DFT (PBE) gives Ni3Pd3GeSi2 (space group No. 174) (pressure: 16 GPa) a density of states N(E) averaged over approximately E_F ± 0.2 eV of 0.224 states/eV per atom.
DFT (PBE) predicts that NiCo3Fe4 (space group No. 65) (-0.75% strain applied along the [010] axis) has a density of states N(E) averaged over approximately E_F ± 0.2 eV of 1.014 states/eV per atom, a spin polarisation near the Fermi level of -70.63 %, a largest on-site spin moment of 2.756 μB, an energy relative to the unstrained structure of 0.192 meV per atom and an axial stress under uniaxial loading (tensile positive) of -0.614 GPa.
DFT (PBE) gives ordered TiSi0.5Ge0.5 (space group No. 47) a density of states N(E) averaged over approximately E_F ± 0.2 eV of 0.610 states/eV per atom and a mean magnitude of the group velocity on the Fermi surface of 3.622 10⁵ m/s.
TPSS predicts that ordered Sn0.3Ge0.6Si0.1 (space group No. 160) ((0001) plane strained biaxially by +0.5%) has a density of states N(E) averaged over approximately E_F ± 0.2 eV of 0.042 states/eV per atom.
DFT-LDA gives RuPt (space group R-3m) (+1% biaxial strain in the (0001) plane) a density of states N(E) averaged over approximately E_F ± 0.2 eV of 1.344 states/eV per atom, a mean magnitude of the group velocity on the Fermi surface of 4.603 10⁵ m/s, an energy relative to the unstrained structure of 5.559 meV per atom and an avg. in-plane stress (+ = tension) of 6.469 GPa.
LDA (VWN) gives PtPdSi2 (space group P21/m) a density of states N(E) averaged over approximately E_F ± 0.2 eV of 0.267 states/eV per atom.
r2SCAN meta-GGA predicts that SnBi (space group I-4m2) (+2.4% biaxial strain in the (100) plane) has a density of states N(E) averaged over approximately E_F ± 0.2 eV of 0.530 states/eV per atom, a mean magnitude of the group velocity on the Fermi surface of 11.48 10⁵ m/s and an avg. in-plane stress (+ = tension) of 1.196 GPa.
vdW-DF-cx predicts that SiTa (space group No. 119) has a density of states N(E) averaged over approximately E_F ± 0.2 eV of 0.501 states/eV per atom.
WC predicts that CdSnGe2P4 (space group No. 8) has a density of states N(E) averaged over approximately E_F ± 0.2 eV of 0.366 states/eV per atom.
DFT (PBE) predicts that Ni2Pt5CoFe2 (space group No. 99) has a density of states N(E) averaged over approximately E_F ± 0.2 eV of 1.082 states/eV per atom, a spin polarisation near the Fermi level of -49.07 % and a largest on-site spin moment of 2.964 μB.
DFT (PBEsol) gives RuNiGeSi (space group P21/m) a density of states N(E) averaged over approximately E_F ± 0.2 eV of 0.346 states/eV per atom.
DFT (PBEsol) predicts that ordered Ta0.5Nb0.5N (space group No. 156) has a density of states N(E) averaged over approximately E_F ± 0.2 eV of 0.249 states/eV per atom and a mean magnitude of the group velocity on the Fermi surface of 3.351 10⁵ m/s.
DFT (PBEsol) gives Ru2NbTi (space group No. 225) (remark: doubtful) a density of states N(E) averaged over approximately E_F ± 0.2 eV of 0.826 states/eV per atom.
DFT (PBE) predicts that GaInNAs (space group No. 156) ((0001) plane strained biaxially by +2.4%) has a density of states N(E) averaged over approximately E_F ± 0.2 eV of 0.279 states/eV per atom and a mean magnitude of the group velocity on the Fermi surface of 3.831 10⁵ m/s.
DFT (PBE) predicts that ordered In0.5Ga0.5As0.5Sb0.5 (space group No. 156) (under biaxial strain of -3.6% in the (0001) plane, other dimensions fixed) has a density of states N(E) averaged over approximately E_F ± 0.2 eV of 0.147 states/eV per atom, an energy relative to the unstrained structure of 27.47 meV per atom and an avg. in-plane stress (+ = tension) of -4.274 GPa.
r2SCAN+rVV10 predicts that GePb2 (space group No. 119) has a density of states N(E) averaged over approximately E_F ± 0.2 eV of 0.239 states/eV per atom.
LDA (VWN) predicts that PbZnPd4 (space group No. 187) has a density of states N(E) averaged over approximately E_F ± 0.2 eV of 0.395 states/eV per atom.
revTPSS gives PbGeCTe (space group No. 160) (remark: doubtful) a density of states N(E) averaged over approximately E_F ± 0.2 eV of 0.112 states/eV per atom.
DFT-LDA gives V3W2C5 (space group No. 119) a density of states N(E) averaged over approximately E_F ± 0.2 eV of 0.637 states/eV per atom.
PBE+D3 predicts that Al2Se2Te (space group No. 166) has a density of states N(E) averaged over approximately E_F ± 0.2 eV of 0.185 states/eV per atom, a G_VRH of 22.42 GPa, an aggregate Young's modulus Y (VRH) of 56.30 GPa, an elastic stiffness constant C11 of 116.1 GPa, an elastic stiffness constant C12 of 35.76 GPa and an elastic stiffness constant C13 of 13.87 GPa.
DFT-LDA gives VTaS5 (space group No. 6) (pressure: 2.5 GPa) a density of states N(E) averaged over approximately E_F ± 0.2 eV of 0.457 states/eV per atom.
DFT-LDA predicts that Ti2SSe2Te (space group P3m1) (+1.5% biaxial strain in the (0001) plane) (remark: doubtful) has a density of states N(E) averaged over approximately E_F ± 0.2 eV of 0.532 states/eV per atom.
DFT (PBEsol) gives ordered In0.5Al0.5Te (space group No. 166) a density of states N(E) averaged over approximately E_F ± 0.2 eV of 0.188 states/eV per atom and a mean magnitude of the group velocity on the Fermi surface of 6.827 10⁵ m/s.
DFT (PBEsol) predicts that YSc3N (space group No. 221) has a density of states N(E) averaged over approximately E_F ± 0.2 eV of 1.625 states/eV per atom.
DFT (PBEsol) gives AlB2-type chromium diboride a density of states N(E) averaged over approximately E_F ± 0.2 eV of 0.854 states/eV per atom, a mean magnitude of the group velocity on the Fermi surface of 2.710 10⁵ m/s, a spin polarisation near the Fermi level of 56.22 %, a largest on-site spin moment of 0.559 μB, a directionally averaged bare plasma frequency of 5.696 eV and an in-plane Drude plasma frequency of 5.242 eV. Measurements on CrB2 (P6/mmm) find an ordered moment of 0.5 μB (for Cr, in a cycloidal order, by neutron scattering, on a very thin sample).
DFT-LDA gives ZnSc2Si (space group No. 123) (pressure: 3 GPa) a density of states N(E) averaged over approximately E_F ± 0.2 eV of 0.624 states/eV per atom and a mean magnitude of the group velocity on the Fermi surface of 2.877 10⁵ m/s.
DFT (PBEsol) predicts that hafnium mononitride (space group No. 186) has a density of states N(E) averaged over approximately E_F ± 0.2 eV of 0.695 states/eV per atom, a mean magnitude of the group velocity on the Fermi surface of 3.880 10⁵ m/s and a relative energy E_rel (reference: P63/mmc structure) of 506.5 meV per atom.
SCAN gives hcp metallic rhodium (ε = +2.4% along [11-20], all other strain components zero) a density of states N(E) averaged over approximately E_F ± 0.2 eV of 1.723 states/eV per atom.
DFT-LDA gives MoTiS4 (space group No. 187) (ε = +1.5% along [1-100], all other strain components zero) (remark: doubtful: the average over energy may be far from the value at the Fermi level itself, and can even change the other way) a density of states N(E) averaged over approximately E_F ± 0.2 eV of 0.237 states/eV per atom.
DFT (PBE) gives FeAl (space group Pm-3m) (+1% biaxial strain in the (110) plane) a density of states N(E) averaged over approximately E_F ± 0.2 eV of 1.089 states/eV per atom, a mean magnitude of the group velocity on the Fermi surface of 3.133 10⁵ m/s, a spin polarisation near the Fermi level of -74.42 % and a largest on-site spin moment of 0.742 μB. As measured, unstrained FeAl (Pm-3m) has an ordered moment of 0 μB (for Fe).
DFT (PBE) predicts that Al2B2N3Sb (space group Amm2) has a density of states N(E) averaged over approximately E_F ± 0.2 eV of 0.179 states/eV per atom.
DFT-LDA predicts that ReMoS2Se2 (space group No. 187) ((0001) plane strained biaxially by +1%) has a density of states N(E) averaged over approximately E_F ± 0.2 eV of 0.552 states/eV per atom.